Computed values

Formula  Space group  System  Method  Remark  Result  measured
strontium- and hafnium-codoped wurtzite GaN, with 12.5% and 12.5% of cation sites occupied, respectively  -  stress-free, one quasi-random Ga36Sr6Hf6N48 cell  r²SCAN  the same calculation in HSE06 missed its lab check  computed energy band gap (counting any defect levels) 1.2 eV  -
strontium hafnium oxide (SrHfO₃)  Pnma  -  DD-PBE0 on r²SCAN+rVV10 geometries  -  computed energy band gap 6.4 eV  SrHfO3 (Pnma): band gap = 6.1 eV (film, spectroscopic ellipsometry)
HfO₂ in the monoclinic P21/c phase  -  clamped to the polar phase's (101) plane at -1% biaxial strain, in its own lowest orientation  HSE06 on r²SCAN+rVV10 geometries  not checked against measurements; the monoclinic phase is strongly distorted  computed energy band gap 6.4 eV  -
(Sc, Li) co-doped rutile TiO₂ (1 Ti-site Sc and 1 interstitial Li in 8 f.u.)  -  lowest arrangement found, stress-free, space group P1  DD-PBE0 on r²SCAN+rVV10 geometries  not checked against measurements  computed energy band gap 3.5 eV  -
yttrium-doped zinc blende Al₀.₇₅Sc₀.₂₅N, 8.33 at.% on the cation sublattice  -  stress-free, one quasi-random Al32Sc12Y4N48 cell  HSE06 on r²SCAN+rVV10 geometries  this method missed its lab check  computed energy band gap (counting any defect levels) 3.8 eV  -
Pca2₁ Hf₀.₅Zr₀.₅O₂ with Al on 6.25% and Ta on 6.25% of the cation sites  -  stress-free, one quasi-random Hf14Zr14Al2Ta2O64 cell, uniform polarization reversal with the polar and spacer layers swapping roles  HSE06 on r²SCAN+rVV10 geometries  another path to the same state is lower  computed energy band gap (at the transition state) 5.6 eV  -
polar orthorhombic (Pca21) Hf0.5Zr0.5O2 with Ca on 3.12% of the cation sites and compensating vacancies on 1.56% of the O sites  -  (001) film at -3% biaxial strain, one quasi-random Zr16Hf15CaO63 cell, uniform polarization reversal with oxygen crossing the cation planes, through Pbcm  HSE06 on r²SCAN+rVV10 geometries  -  computed energy band gap (at the transition state) 4.9 eV  -
antipolar orthorhombic (Pbca) ZrO2 with Si on 6.25% of the cation sites  -  clamped to the polar phase's (001) plane at +1% biaxial strain, in its own lowest orientation, one quasi-random Zr30Si2O64 cell  HSE06 on r²SCAN+rVV10 geometries  not checked against measurements  computed energy band gap (counting any defect levels) 5.1 eV  -
halite-type Ga₀.₇₅Sc₀.₂₅N with yttrium replacing 12.5% of the host cations  -  stress-free, one quasi-random Ga30Sc12Y6N48 cell  GGA-PBEsol  the same calculation in HSE06 missed its lab check  computed energy band gap (counting any defect levels) 1.5 eV  -
In-substituted wurtzite AlN (8.33% of all cation sites) with neighboring c-plane cation layers filled one by one  -  stress-free, Al44In4N48 cell  HSE  this method missed its lab check  computed energy band gap (counting any defect levels) 4.5 eV  -
Sc-substituted AlN in the layered hexagonal phase, kept flat, with Sc at 41.7% cation-site occupancy  -  stress-free, one quasi-random Al28Sc20N48 cell  r²SCAN  the same calculation in HSE06 missed its lab check  computed energy band gap (counting any defect levels) 1.7 eV  -
ZrO₂ with the monoclinic P21/c structure, Sc acceptors on 6.25% of the cation sublattice, O-site vacancies (1.56%) providing charge compensation  -  clamped to the polar phase's (001) plane at -2% biaxial strain, in its own lowest orientation, one quasi-random Zr30Sc2O63 cell  HSE06 on r²SCAN+rVV10 geometries  not checked against measurements  computed energy band gap (counting any defect levels) 5.1 eV  -
monolayer of SnTe isostructural with SnS  -  at -2% biaxial strain, relaxed from a polar start  HSE06 on r²SCAN+rVV10 geometries  not checked against measurements  computed energy band gap 0.7 eV  -
magnesium- and hafnium-codoped wurtzite GaN, with 4.17% and 4.17% of cation sites occupied, respectively  -  stress-free, one quasi-random Ga44Mg2Hf2N48 cell  HSE06 on r²SCAN+rVV10 geometries  this method missed its lab check  computed energy band gap (counting any defect levels) 3.2 eV  -
zinc blende GaN with Be on 16.7% of the cation sites and Sn on 16.7% of the cation sites  -  stress-free, one quasi-random Ga32Be8Sn8N48 cell  HSE06 on r²SCAN+rVV10 geometries  this method missed its lab check  computed energy band gap (counting any defect levels) 2.5 eV  -
polar Pca2₁ phase of HfO₂ with 3.12 cat.% Mg and compensating vacancies on 1.56% of O sites  -  clamped to the polar phase's (111) plane at +3% biaxial strain, in its own lowest orientation, one quasi-random Hf31MgO63 cell  HSE06 on r²SCAN+rVV10 geometries  not checked against measurements  computed energy band gap (counting any defect levels) 5.4 eV  -
P21/c monoclinic phase of Hf₀.₅Zr₀.₅O₂ with N dopants at 9.38% of anion sites and charge-neutralizing O vacancies at 4.69% of sites  -  stress-free, one quasi-random Hf16Zr16O55N6 cell  HSE06 on r²SCAN+rVV10 geometries  not checked against measurements  computed energy band gap (counting any defect levels) 4.7 eV  -
anatase-type TiO₂ with Ti-site co-doping by 1 La and 1 V per 8 formula units  -  lowest arrangement found, stress-free, space group Cm  DD-PBE0 on r²SCAN+rVV10 geometries  not checked against measurements; functionals give different space groups  computed energy band gap 3.5 eV  -
polar orthorhombic (Pca21) Hf0.5Zr0.5O2 with Y on 6.25% of the cation sites and compensating vacancies on 1.56% of the O sites  -  (111) film at +3% biaxial strain, one quasi-random Hf15Zr15Y2O63 cell, uniform polarization reversal with the polar and spacer layers swapping roles  HSE06 on r²SCAN+rVV10 geometries  the band's highest image may be no saddle  computed energy band gap (at the transition state) 5.0 eV  -
B3 (zinc blende) Al₀.₆₇Sc₀.₃₃N substitutionally doped with 4.17 cation% Ti and 4.17 anion% C  -  stress-free, one quasi-random Al30Sc16Ti2C2N46 cell  GGA-PBEsol  the same calculation in HSE06 missed its lab check  computed energy band gap (counting any defect levels) 2.3 eV  -
boron-doped wurtzite AlN (16.7% of cation sites)  -  (0001) film at -2% biaxial strain, one quasi-random Al40B8N48 cell  HSE06 on r²SCAN+rVV10 geometries  this method missed its lab check  computed energy band gap (counting any defect levels) 6.0 eV  -
rutile TiO2 with 1 Al for Ti and 1 F for O in 8 formula units  -  lowest arrangement found, (001) film at -2% biaxial strain, space group Cm  LDA  not checked against measurements  computed energy band gap 2.1 eV  -
TiO₂:Hf (rutile, 1 Hf_Ti in 8 f.u.)  -  (001) film at -2% biaxial strain, space group C2/m  LDA  not checked against measurements  computed energy band gap 1.9 eV  -
wurtzite AlN with Zn on 25% of the cation sites and Zr on 25% of the cation sites  -  stress-free, one quasi-random Al24Zn12Zr12N48 cell, uniform polarization reversal through the layered hexagonal structure  HSE06 on r²SCAN+rVV10 geometries  -  computed energy band gap (at the transition state) 1.8 eV  -
3L WS₂ (AbA CaC AbA)  -  sites lettered from the bottom, anions in capitals  LDA  not checked against measurements  computed energy band gap 1.1 eV  -
monoclinic ZrO₂ (P21/c) with uncompensated O vacancies on 3.12% of O sites  -  stress-free, Zr32O62 cell  LDA  not checked against measurements  computed energy band gap (counting any defect levels) 0.6 eV  -
ZrO₂ with the monoclinic P21/c structure and dual cation substitution by Sc (6.25%) and Ta (6.25%)  -  stress-free, one quasi-random Zr28Sc2Ta2O64 cell  HSE  not checked against measurements  computed energy band gap (counting any defect levels) 5.1 eV  -
Ga-substituted AlN in the layered hexagonal phase, kept flat, with Ga at 50% cation-site occupancy  -  stress-free, one quasi-random Al24Ga24N48 cell  HSE06 on r²SCAN+rVV10 geometries  this method missed its lab check  computed energy band gap (counting any defect levels) 3.6 eV  -
indium-doped zinc blende Al₀.₈₃Sc₀.₁₇N, 12.5 at.% on the cation sublattice  -  stress-free, one quasi-random Al34Sc8In6N48 cell  GGA-PBEsol  the same calculation in HSE06 missed its lab check  computed energy band gap (counting any defect levels) 2.9 eV  -
tetragonal (P42/nmc) HfO2 with Y on 6.25% of the cation sites and compensating vacancies on 1.56% of the O sites  -  clamped to the polar phase's (111) plane at -2% biaxial strain, in its own lowest orientation, one quasi-random Hf30Y2O63 cell  HSE06 on r²SCAN+rVV10 geometries  not checked against measurements; the tetragonal cell is distorted, and is tetragonal only on average  computed energy band gap (counting any defect levels) 6.1 eV  -
antipolar Pbca Hf₀.₅Zr₀.₅O₂ co-doped with 12.5% Al and 6.25% Si on the cation sublattice and charge-compensated by 3.12% vacancies on the O sublattice  -  stress-free, one quasi-random Hf13Zr13Al4Si2O62 cell  r²SCAN  not checked against measurements  computed energy band gap (counting any defect levels) 4.3 eV  -
samarium-doped tetragonal ZrO₂ (space group P42/nmc) with Sm on 12.5% of its cation sites and compensating vacancies on 3.12% of its O sites  -  stress-free, one quasi-random Zr28Sm4O62 cell  HSE06 on r²SCAN+rVV10 geometries  not checked against measurements; 4f levels left out  computed energy band gap (counting any defect levels) 5.6 eV  -